Computed values

We ran MACE-MPA-0 (machine-learned potential) on Pt3Fe (C2/m, No. 12) and found that its energy of formation is -0.16 eV per atom. Experiment gives Pt3Fe (Pm-3m) a formation enthalpy of -82.6 kJ/mol, or -0.214 eV per atom (give or take 0.024).

We ran DFT-PBE on VTaO4 (Cmmm) (-1% biaxial strain in the (100) plane) and found that its lattice constant a is 6.640 Å, its lattice constant b is 6.674 Å, its lattice constant c is 3.006 Å, its density is 7.377 g/cm³, its mean distance to the nearest neighbour is 1.999 Å and its shortest distance from V to its first shell of neighbours is 2.002 Å.

We ran DFT-PBEsol on ordered Ca0.5Ba0.5H2 (P-6m2, No. 187) and found that its hole mass (harmonic mean over directions) is 0.251 m_e.

We ran DFT-PBE on ordered Pb3Hg0.5Zn0.5Se4 (P2/m, No. 10) ((001) plane strained biaxially by +1.2%) and found that its lattice constant a is 7.703 Å, its lattice constant b is 4.482 Å, its lattice constant c is 14.31 Å, its density is 7.411 g/cm³, its mean distance to the nearest neighbour is 2.769 Å and its shortest distance from Hg to its first shell of neighbours is 2.526 Å.

When ordered SnSe0.5Te0.5 (R-3m, No. 166) is calculated with DFT-PBEsol, the elastic constant C44 is 50.53 GPa, the Poisson's ratio (Hill average) is 0.247, the longitudinal speed of sound in a polycrystal is 3.790 km/s, the transverse speed of sound in a polycrystal is 2.196 km/s and the elastic Debye temperature is 237.2 K.

When LuAuGe (P6_3mc, No. 186) (+1% [0001] uniaxial strain, lateral dimensions fixed) is calculated with DFT-PBEsol, the energy relative to the unstrained cell is 1.062 meV/atom and the uniaxial stress, positive in tension is 1.631 GPa.

When ZrPd4Te5Se5 (P3m1, No. 156) is calculated with rev-vdW-DF2, the density of states within about 0.4 eV of the Fermi level is 0.448 states/eV per atom.

We ran DFT (r2SCAN) on ordered Sn0.1Si0.4Ge0.5 (I-4, No. 82) (+1.6% [001] uniaxial strain, lateral dimensions fixed) and found that its hole mass (harmonic mean over directions) is 0.134 m_e, its energy relative to the unstrained cell is 2.267 meV/atom and its uniaxial stress, positive in tension is 2.139 GPa.

When Ag11CuSn4 (Pmm2) (+1.2% biaxial strain in the (001) plane) is calculated with DFT-PBE (remark: doubtful), the energy relative to the unstrained cell is 1.642 meV/atom.

We ran DFT-PBEsol on ordered Hf0.25Ti0.75O2 (C2/m, No. 12) ((100) plane strained biaxially by +2%) and found that its mean in-plane stress, positive in tension is 6.550 GPa.

When MoTi3Nb2N6 (P4/mmm, No. 123) is calculated with DFT (r2SCAN), the theoretical band gap is 0.00 eV.

When ordered Ge0.125Si0.875C (P3m1, No. 156) is calculated with DFT (r2SCAN), the static permittivity is 10.0.

We ran PBE+D3 on SiO2 (P3121) (+3.6% biaxial strain in the (0001) plane) and found that its volume is 13.3 Å³ per atom. Measurements on unstrained SiO2 (P3221) find a volume of 12.56 Å³/atom (diffraction).

When GeHf5N8 (Pm, No. 6) is calculated with SevenNet-0 (machine-learned potential) (remark: without LO-TO splitting), the top optical phonon is 769 cm⁻¹.

When SnWO5 (Amm2) is calculated with DFT-PBE, the density is 6.304 g/cm³, the mean distance to the nearest neighbour is 1.910 Å, the lattice constant a is 3.832 Å, the lattice constant b is 3.813 Å, the lattice constant c is 13.80 Å and the mean distance from the Sn site to its 5 nearest neighbours is 2.045 Å.

We ran PBE0 on NaCl-type strontium monotelluride (-3.6% biaxial strain in (111), no Poisson relaxation) and found that its theoretical smallest direct gap is 3.641 eV. When unstrained SrTe (Fm-3m) is measured, the smallest direct gap is 3.6 eV (optical spectroscopy).